1. ordered YIn0.5Ga0.5S3 [P-6m2], under 1.5 GPa pressure: HSE06@PBE calculated smallest direct gap 1.336 eV
2. cubic perovskite PbSnO3 [Pm-3m]: HSE06@PBE calculated smallest direct gap 3.804 eV [measured: PbSnO3 (Fd-3m): band gap 2.8 eV (powder, UV-vis diffuse reflectance)]
3. SrC2N2S2 [C2/c], ε_biax = -1% in the (001) plane: DFT-PBEsol calculated smallest direct gap 3.727 eV
4. 6H-SiC, ε_biax = -2.4% in the (11-20) plane: DFT-PBEsol calculated smallest direct gap 2.991 eV [measured: unstrained SiC (3C, F-43m): smallest direct gap 6.0 eV (298 K)]
5. Na3As-type Na3Sb: HSEsol calculated smallest direct gap 1.039 eV [measured: band gap 1.1 eV (hexagonal, n-type photocathode)]
6. CsCuCl3 [C2221], ε_biax = -1% in the (001) plane: hybrid DFT (HSE06) calculated smallest direct gap 0.781 eV [measured: CsCuCl3 (hexagonal, P6122): optical gap 2.2 eV (film, 298 K, direct, UV-Vis Tauc plot)]
7. ordered Ga0.625Al0.375Se [P3m1], ε_biax = +1% in the (0001) plane: HSE06@PBE calculated smallest direct gap 1.719 eV
8. ordered GeS0.5Se0.5 [R3m]: HSE06@PBE calculated smallest direct gap 0.262 eV [measured: GeS0.5Se0.5 (alloy, Pnma): smallest direct gap 1.38 eV (polarised absorption and photoreflectance)]
9. β-GaSe [P63/mmc], +2.4% biaxial strain in the (0001) plane: GW (G0W0 from PBE) calculated smallest direct gap 1.114 eV [measured: unstrained GaSe (P63/mmc): smallest direct gap 1.97 eV (powder, diffuse reflectance)]
10. ordered Cd0.125Zn0.875S0.75Te0.25 [P3m1], ε_biax = +0.5% in the (11-20) plane: HSE06@PBE calculated smallest direct gap 0.914 eV
11. ordered BaZr0.5Ti0.5O3 [Fm-3m]: PBE0+D3(BJ) calculated smallest direct gap 4.671 eV
12. Sr2CaO3 [P-3m1]: DFT-PBEsol calculated smallest direct gap 3.454 eV
13. cubic SrTiO3 [Pm-3m], +1% [001] uniaxial strain: B3LYP calculated smallest direct gap 3.890 eV [measured: unstrained SrTiO3 (Pm-3m): smallest direct gap 3.74 eV (photoelectrolysis quantum efficiency)]
14. In2AlSbAs2 [Cm]: TPSS (remark: doubtful: the gap is so narrow that the bands may be crossed or inverted) calculated smallest direct gap 0.088 eV
15. B1 RbCl, under 3 GPa pressure: HSE06@PBE calculated smallest direct gap 6.665 eV [measured: RbCl (Fm-3m) at ambient pressure: band gap 8.3 eV]
16. Cd5ZnS5Se [P3m1], under 1.5 GPa pressure: HSE06@PBE calculated smallest direct gap 1.586 eV
17. SrGa2TiO6 [R32]: hybrid DFT (HSE06) calculated smallest direct gap 3.251 eV
18. SnPb3Se3Te [Pm]: SCAN calculated smallest direct gap 0.170 eV
19. ordered PbZr0.5Ti0.5O3 [P4mm]: DFT (r2SCAN) calculated smallest direct gap 2.486 eV
20. ordered Hf0.5Zr0.5O2 [P-4m2], -2.25% biaxial strain parallel to (001), zero out-of-plane strain: GW (G0W0 from PBE) calculated smallest direct gap 6.087 eV
21. ordered ZnSn0.5Si0.5O3 [R3], ε_biax = +2.4% in the (0001) plane: GW (G0W0 from PBEsol) calculated smallest direct gap 3.845 eV
22. bulk Janus 3R-MoSSe, +2% [11-20] uniaxial strain: GW (G0W0 from PBE) calculated smallest direct gap 2.038 eV
23. ordered In0.5Al0.5Sb [P-4m2]: DFT-PBEsol calculated smallest direct gap 0.483 eV
24. CsBr2Cl [P4/mmm]: HSE06@PBE (remark: doubtful: the step to a band edge, which was taken from another method's bands, may not hold here) calculated smallest direct gap 2.883 eV